Computed values

Compound; Space group; System; Theory; Cell volume per atom [Å3/atom]; experiment
LiSbS2; C2/c; -; rev-vdW-DF2; 21; -
GaMo4S8; F-43m; -; DFT-PBEsol; 17; volume 17.77 Å³/atom (diffraction)
RbInGa2; #5; -; DFT (r2SCAN); 28; -
K2Ge2O5; Pbcn; no spin; r²SCAN+U; 18; -
LiI; Fm-3m; no spin; r²SCAN+rVV10; 27; LiI (Fm-3m): volume 27.00 Å³/atom (diffraction)
CoReO4; #65; -; r²SCAN+U; 11; -
NaMnO2; #36; -; DFT-PBEsol; 11; NaMnO2 (C2/m): volume 10.70 Å³/atom (diffraction)
B14Se5; P1; -; r²SCAN+rVV10; 12; -
AgCo2CrS4; #12; -; DFT (r2SCAN); 19; -
Cr3CAs; Cmcm; no spin; DFT (r2SCAN); 11; -
NaSbSe2; Fdd2; -; DFT (r2SCAN); 27; -
TbAu2Pb5; P4/mmm; -; DFT (r2SCAN); 27; -
TlPb2Te4; R-3m; no spin; r²SCAN+rVV10; 34; -
Ca6NiZn3; #71; -; DFT (r2SCAN); 27; -
Na2CdSi; P63/mmc; -; DFT (r2SCAN); 25; -
K2BaSnTe4; #121; -; DFT (r2SCAN); 38; -
K2FeO(PO4); #4; -; r²SCAN+U; 16; -
antiperovskite Mn3PtN; -; -; DFT (r2SCAN); 13; volume 12.53 Å³/atom (diffraction)
Pt2FeGa; I4/mmm; -; DFT (r2SCAN); 14; -
PbBeSiO4; P1; -; DFT-PBE; 13; -
CuSe2Br; #14; -; HSE06+D3; 23; -
NaTlF4; #143; -; DFT (r2SCAN); 12; -
KB2F7; #14; -; DFT (r2SCAN); 13; -
V3O5; #8; -; r²SCAN+U; 11; V3O5 (C2/c): volume 10.17 Å³/atom (diffraction)
Na2CdSn; #194; -; r²SCAN+rVV10; 27; volume 27.25 Å³/atom (diffraction)
Cs2PdICl5; I4mm; -; DFT (r2SCAN); 32; -
Lu2Co15Cd2; #166; -; DFT (r2SCAN); 13; -
PbSnSe2; #160; -; r²SCAN+rVV10; 31; -
YMn3O6; #50; -; DFT (r2SCAN); 11; -
Re2Co2BeSi; #12; -; DFT (r2SCAN); 11; -
Na2LaBiS4; #5; -; r²SCAN+rVV10; 24; -
Hf2Ta3C3F; #164; -; r²SCAN+rVV10; 13; -